DFT results

According to SCAN0, ordered Cd0.25Zn0.75S0.5Te0.5 [R3m, no. 160] has a computed minimum direct band gap of 1.551 eV.
At the DFT-HSE06 level, CdSnSiO5 [C2/c, no. 15] (ε_[001] = -2.4%, uniaxial) shows a computed minimum direct band gap of 4.297 eV.
At the evGW0@r²SCAN level, ordered ZnS0.75Te0.125Se0.125 [Pm, no. 6] shows a computed minimum direct band gap of 3.298 eV.
At the DFT-HSE06 level, Cs2SeCl4Br2 [I4/mmm, no. 139] shows a computed minimum direct band gap of 3.212 eV.
At the DFT-HSE06 level, BeHgZn2Te4 [I-4, no. 82] shows a computed minimum direct band gap of 1.913 eV.
According to revTPSS, wurtzite GaAs [P63mc] has a computed minimum direct band gap of 0.664 eV. Experimentally, GaAs (sphalerite, F-43m) has a band gap of 1.43 eV (at Γ).
According to DFT-r2SCAN, Ca3N2 [C2/m] has a computed minimum direct band gap of 1.991 eV. In experiments on Ca3N2 (α, anti-bixbyite, Ia-3), the band gap is 1.55 eV.
At the DFT-HSE06 level, tetragonal LaVO4 [I41/amd] shows a computed minimum direct band gap of 4.679 eV.
According to DFT-r2SCAN, KLaTi2O6 [C2/m, no. 12] (ε_[010] = -1%, uniaxial) has a computed minimum direct band gap of 3.975 eV.
At the BEEF-vdW level, Ge3Si6C [Cm, no. 8] (ε_[001] = -1.5%, uniaxial) shows a computed minimum direct band gap of 0.490 eV.
At the DD-PBE0 level, Li2ZnGeS2Se2 [C2, no. 5] shows a computed minimum direct band gap of 3.063 eV.
At the optB88-vdW level, Ca4PCl5 [C2/m, no. 12] shows a computed minimum direct band gap of 1.909 eV.
At the HSE12s+SOC level, SrCu2Te2 [I4/mmm, no. 139] (ε_[100] = -2.4%, uniaxial) shows a computed minimum direct band gap of 1.067 eV, a strain energy of 4.064 meV/atom and a stress along the uniaxial loading direction (positive for tension) of -2.190 GPa.
At the DFT-HSE06 level, Ag2HgGeS3Te [Cm, no. 8] shows a computed minimum direct band gap of 0.934 eV and a directionally averaged hole effective mass (harmonic mean) of 0.723 m_e.
At the DFT-HSE06 level, InGaAlN3 [P3m1, no. 156] (-3% equibiaxial strain in (11-20), other strain components zero) shows a computed minimum direct band gap of 2.176 eV.
According to DFT-HSE06, CdMg6S7 [R3m, no. 160] has a computed minimum direct band gap of 3.402 eV and a directionally averaged hole effective mass (harmonic mean) of 0.658 m_e.
At the AM05 level, MgInAlSe4 [I-4, no. 82] ((110)-plane biaxial strain: +1.5%) shows a computed minimum direct band gap of 1.771 eV.
At the DFT-r2SCAN level, BaZnTiSe4 [P4/nbm, no. 125] shows a computed minimum direct band gap of 2.328 eV.
According to rMGGAC, CaBiO2I [I4mm, no. 107] (with the lattice vectors of PbBiO2I) has a computed minimum direct band gap of 2.872 eV.
At the DFT-HSE06 level, Al2BAs3 [Imm2, no. 44] ((100)-plane biaxial strain: -0.5%) shows a computed minimum direct band gap of 1.790 eV, a strain energy of 0.693 meV/atom and a mean biaxial stress (tension positive) of -1.132 GPa.
According to DFT (LDA), MgTe [F-43m] (-1% biaxial strain in the (111) plane) has a computed minimum direct band gap of 2.201 eV. In experiments on unstrained MgTe (F-43m), the band gap is 3.6 eV.
At the DD-RSH-CAM level, InCuS2 [P3m1, no. 156] (with the lattice vectors of YCuS2) shows a computed minimum direct band gap of 1.383 eV. In the lab, unstrained InCuS2 (chalcopyrite, I-42d) shows a band gap of 1.55 eV (direct).
At the DFT (LDA) level, ordered Ge0.5Si0.5O2 [Cmmm, no. 65] ((001)-plane biaxial strain: -2%) shows a computed minimum direct band gap of 3.412 eV.
At the M05-2X level, MgInGaTe4 [I-4, no. 82] shows a computed minimum direct band gap of 4.333 eV.
According to rVV10, Sn3Se3S2Te [P1, no. 1] (remark: doubtful: the gap is so narrow that the bands may be crossed or inverted) has a computed minimum direct band gap of 0.320 eV.
According to DSH, LiSbS2 [Pnma, no. 62] has a computed minimum direct band gap of 2.707 eV.
According to DFT-HSE06, Al2ZnGeO6 [R3] (on the lattice of Sc2ZnGeO6) has a computed minimum direct band gap of 4.454 eV.
According to DFT-PBEsol, AuSbO4 [I-4, no. 82] (remark: doubtful: two programs disagree under PBEsol) has a computed minimum direct band gap of 1.915 eV.
At the B3LYP level, Mg3Zn2O5 [I4/mmm] shows a computed minimum direct band gap of 5.313 eV.
According to DFT-PBEsol, B6N2P2SbAs [P1, no. 1] has a computed minimum direct band gap of 0.797 eV.
According to DFT (LDA), TlAuI2 [C2/m] (+1% uniaxial strain along [001], other dimensions held) has a computed minimum direct band gap of 2.021 eV.
According to GW (G0W0 from r²SCAN), ZrAuGa [F-43m, no. 216] has a computed minimum direct band gap of 1.096 eV.